{"formula": "HfTl", "sg": "Cmcm", "xc": "PBEsol", "volume [Å³ per atom]": 22.4}
{"formula": "Ag2Au3Sc5O10", "sg": "Cmcm", "xc": "r2SCAN", "volume [Å³ per atom]": 13.8}
{"formula": "Sc3V7C8", "sg": "R-3m", "xc": "r2SCAN", "volume [Å³ per atom]": 10.7}
{"formula": "CsCuMgTe2", "sg": "I-4m2", "xc": "r²SCAN+rVV10", "volume [Å³ per atom]": 30.9}
{"formula": "AgAu5", "sg": "R32", "xc": "r2SCAN", "volume [Å³ per atom]": 17.5}
{"formula": "MoFe3Pt4", "sg": "P4/mmm", "xc": "r2SCAN", "volume [Å³ per atom]": 14.2}
{"formula": "LaTi3TaN5", "sg": "Pmmn", "xc": "r2SCAN", "volume [Å³ per atom]": 11.3}
{"formula": "Rb3Ba10Cu2Nb15O50", "sg": "P2/m", "xc": "r2SCAN", "volume [Å³ per atom]": 15.4}
{"formula": "Ta3Ga2C2", "sg": "P-3m1", "xc": "r2SCAN", "volume [Å³ per atom]": 14.2}
{"formula": "MgS", "sg": "R3m", "xc": "HSE06+D3", "volume [Å³ per atom]": 21.8, "expt.": "MgS (Fm-3m): volume 17.61 Å³/atom (diffraction)"}
{"formula": "NiRh3", "sg": "Cmcm", "xc": "r2SCAN", "volume [Å³ per atom]": 13.2}
{"formula": "Cu16AuIn8Al7S32", "sg": "P-4", "xc": "r²SCANh", "volume [Å³ per atom]": 19.9}
{"formula": "Mg3Nb6O11", "sg": "P-3m1", "xc": "r2SCAN", "volume [Å³ per atom]": 11.8, "expt.": "volume 11.80 Å³/atom (diffraction)"}
{"formula": "orthorhombic BeSiN2", "xc": "r2SCAN", "volume [Å³ per atom]": 8.3, "expt.": "volume 8.36 Å³/atom (diffraction)"}
{"formula": "Ni8O7", "sg": "R-3m", "xc": "r2SCAN", "volume [Å³ per atom]": 9.3}
{"formula": "Sc4Mg3Si2", "sg": "P2/m", "xc": "r2SCAN", "volume [Å³ per atom]": 21.3}
{"formula": "LaY3Hf2Ta2N10", "sg": "Amm2", "xc": "r2SCAN", "volume [Å³ per atom]": 13.1}
{"formula": "Zr2Nb2C3", "sg": "C2/m", "xc": "r2SCAN", "volume [Å³ per atom]": 13.8}
{"formula": "KIr2As2", "sg": "I4/mmm", "xc": "r2SCAN", "volume [Å³ per atom]": 21.6}
{"formula": "MoO3", "sg": "P21/c", "xc": "r²SCAN+U+rVV10", "volume [Å³ per atom]": 12.6, "expt.": "MoO3 (Pnma): volume 12.68 Å³/atom (diffraction)"}
{"formula": "A15 Mo3Ga", "xc": "r2SCAN", "volume [Å³ per atom]": 15.1, "expt.": "volume 15.05 Å³/atom (35 K, diffraction)"}
{"formula": "K3Sc4Zr8O8N8", "sg": "R3m", "xc": "r2SCAN", "volume [Å³ per atom]": 13.3}
{"formula": "Mg7Be16N15", "sg": "C2/m", "xc": "SCAN", "volume [Å³ per atom]": 7.5}
{"formula": "RbBa2PCl2", "sg": "P-3m1", "xc": "r²SCAN+rVV10", "volume [Å³ per atom]": 34.9}
{"formula": "Mg2Be6PoTe7", "sg": "P-4m2", "xc": "r²SCAN+rVV10", "volume [Å³ per atom]": 25.1}
{"formula": "Pb2ThO4", "sg": "P42/mbc", "xc": "r²SCAN+U", "volume [Å³ per atom]": 21.9}
{"formula": "NaNbSeS", "sg": "P-6m2", "xc": "HSE06", "volume [Å³ per atom]": 18.8}
{"formula": "La2BiInN2", "sg": "R3m", "xc": "HSE06", "volume [Å³ per atom]": 24.6}
{"formula": "KTi8Al2Bi2N3", "sg": "P4/mmm", "xc": "r2SCAN", "volume [Å³ per atom]": 17.9}
{"formula": "Hf3GeB4", "sg": "P-6m2", "xc": "r2SCAN", "volume [Å³ per atom]": 12.1}
{"formula": "BaY2CuO5", "sg": "Pnma", "xc": "r2SCAN", "volume [Å³ per atom]": 13.7, "expt.": "volume 13.65 Å³/atom (diffraction)"}
{"formula": "CsTa6Si6N15", "sg": "P-62m", "xc": "r2SCAN", "volume [Å³ per atom]": 12.6}